Computed values

Task: estimate the LDA result for the (11-20) surface of TiMoN2 (space group P-6m2) (8.6 Å film).
Answer: mean density of states in a window of roughly ±0.2 eV centred on EF 0.531 states/eV per atom

Task: estimate the HSE06@PBE result for a two-dimensional (2D) nanosheet of Hf1 S1 Se1 (space group #12) (2L).
Answer: theoretical lowest direct band-gap energy E_dir 1.386 eV

Task: estimate the GGA-PBE result for rock-salt sodium chloride(110) surface (space group #225) (7.9 Å thick film).
Answer: electron affinity 2.0 eV
When NaCl (Fm-3m) is measured, the electron affinity is 0.8 eV (published photoelectric threshold minus luminescence-excitation gap).

Task: estimate the PBE0@PBE result for Ag1 Al1 S1 Se1(010) surface (space group #9) (8.3 Å thick film).
Answer: ionization energy 6.9 eV

Task: estimate the Stillinger-Weber (force field) result for ordered HgSe0.5Te0.5 (space group #156).
Answer: cell volume per atom 31 Å³/atom

Q: What does GGA-PBE give for Ge2 Ir1 Ni1 Ti2(100) surface (space group #31) (5.8 Å thick film)?
A: The average nearest-neighbor distance ⟨dNN⟩ is 2.472 Å, the geometric slab thickness excluding atomic radii is 5.025 Å and the min. internuclear distance is 2.408 Å.

Q: What does MACE-MPA-0 (machine-learned potential) give for ordered ZnSe0.5Te0.5 (space group #3)?
A: The modulus of rigidity (Hill average) is 26.63 GPa, the Young's modulus (Voigt–Reuss–Hill average) is 69.34 GPa, the νH is 0.302, the polycrystalline longitudinal elastic wave velocity vl is 4.010 km/s, the aggregate shear-wave velocity VS is 2.136 km/s and the elastic Debye temperature θD is 246.4 K.

Q: What does PET-OMat-S+D3(BJ) (machine-learned potential) give for a neutral vacancy on the lithium sublattice (site 3 of 3) in Li7 O6 Sb1 (space group #146) (28-atom host supercell, chemical potentials taken from the elemental phases)?
A: The defect formation enthalpy ΔHf is 4.0 eV.

Task: estimate the SevenNet-l3i5 (machine-learned potential) result for Cu3 In1 O2 (space group #166).
Answer: cell volume per atom 15 Å³/atom

Q: What does PET-OMat-S (machine-learned potential) give for C3 Hf2 N1 Ti2 (space group #166)?
A: The modulus of rigidity (Hill average) is 171.6 GPa, the Young's modulus (Voigt–Reuss–Hill average) is 416.9 GPa, the elastic constant C11 is 478.8 GPa, the elastic constant C12 is 131.6 GPa, the elastic constant C13 is 128.3 GPa and the elastic constant C33 is 459.8 GPa.

Task: estimate the GGA-PBEsol result for a neutral Ta-on-Cu antisite in Ta2CuAl (space group Pmmm) (32-atom cell).
Answer: average outward displacement of the defect's nearest neighbors 0.029 Å and maximum host-atom displacement 0.042 Å

Q: What does PET-OMat-S (machine-learned potential) give for a neutral vacancy on the selenium sublattice in bismuth selenochloride (BiSeCl) (space group #62) (24-atom host supercell, chemical potentials taken from the elemental phases)?
A: The defect formation enthalpy ΔHf is 1.5 eV.

Q: What does GFN1-xTB (tight binding) give for a phosphorus atom occupying a sulfur lattice site (next to 3 Nb) in Nb1 S2 Se2 W1 (space group #156) (substitution level 1/8) (remark: doubtful: it relaxed to a cell whose proportions differ from the given one's by over 8%)?
A: The mean density of states in a window of roughly ±0.4 eV centred on EF is 0.386 states/eV per atom.

Task: estimate the GGA-PBE result for a boron atom occupying a carbon lattice site (4-fold site) in C2 Ge2 Si3 Ta1 (space group #6) (12.5% B doping).
Answer: a 5.427 Å, unit-cell parameter b 3.096 Å, cell parameter along the c axis 7.158 Å, average nearest-neighbor distance at the 4-coordinate dopant site 1.982 Å and atomic volume change ΔΩ/Ω0 2.733 %

Q: What does rSCAN give for ordered Hg0.5Zn0.5S0.5Se0.5 (space group #156) (remark: doubtful: it includes the strain energy of another functional's geometry)?
A: The formation energy per atom is -0.5 eV/atom.

Q: What does PBE+D3(BJ) give for α-AgF2 (space group Pbca)?
A: The cell volume per atom is 14 Å³/atom.
When it is measured, the volume is 13.59 Å³/atom (diffraction).